Calculated properties

| crystal | symmetry | system | method | remark | result | measured |
|---|---|---|---|---|---|---|
| MgZnO2 | Pmc21 | Li on Mg's site | the study of a defect (r2SCAN, against HSE06's band edges, with one trapped carrier's self-interaction removed) | - | E$_{form}$ (mid-gap Fermi level, growth conditions favoring the defect) 0.70 eV | - |
| SrCu$_{2}$Te$_{2}$ | No. 62 | - | r2SCAN+rVV10 | - | volume per atom 24.1 Å3/atom | - |
| Y$_{2}$AlVO$_{6}$ | No. 14 | - | r2SCAN | - | formation energy per atom -3.46 eV/atom | - |
| KBaScMoO$_{6}$ | No. 129 | (111) facet | r2SCAN | - | γ$_{surf}$ 1.03 J/m^2 | - |
| Gd$_{12}$Mg$_{3}$Al$_{10}$Si$_{6}$O$_{48}$ | No. 148 | - | HSE06 | - | calculated lowest direct bandgap 5.47 eV | - |
| KBa3Sb2BO3 | P-6m2 | - | HSE06 | - | net magnetization 0.00 μB per atom | - |
| Ca$_{12}$Te$_{4}$O$_{25}$ | No. 1 | - | r2SCAN | - | modulus of rigidity (G) 50 GPa; elastic modulus (E) 129 GPa | - |
| CsGdO$_{2}$ | No. 194 | - | r2SCANh | - | formation energy per atom -2.80 eV/atom | - |
| Ba$_{7}$Cd$_{2}$Te$_{8}$ | No. 166 | - | r2SCAN+rVV10 | - | formation energy per atom -1.74 eV/atom | - |
| half-Heusler MnIrSn | - | - | r2SCAN | - | volume per atom 19.2 Å3/atom | volume = 19.69 Å³/atom (diffraction) |
| PdHf$_{2}$S$_{4}$ | No. 12 | - | HSE06 with spin-orbit coupling | - | E$_{g}$,dir − E$_{g}$ (HSE06+SOC) 0.00 eV; HSE06 band gap reduction due to spin-orbit coupling 0.03 eV | - |
| PaPt$_{2}$In | No. 62 | - | r2SCAN | - | net magnetization 0.00 μB per atom | - |
| Tm$_{3}$CuGeS$_{7}$ | No. 173 | - | r2SCAN | 4f moments left out | net magnetization 0.00 μB per atom | - |
| Sc$_{6}$Cu$_{2}$O | No. 14 | - | r2SCAN+rVV10 | - | bulk modulus B$_{0}$ 89 GPa | - |
| Hf24In7Ga8B24 | P321 | temperature: 1000 | PET-MAD | - | thermal expansion anisotropy (α$_{max}$ − α$_{min}$ along the cell axes) from 300 K to 1000 K in MD with a universal potential 1.5 10⁻⁶/K | - |
| Hg$_{3}$Te$_{2}$Cl$_{2}$ | No. 199 | - | r2SCAN+rVV10 | - | net magnetization 0.00 μB per atom | - |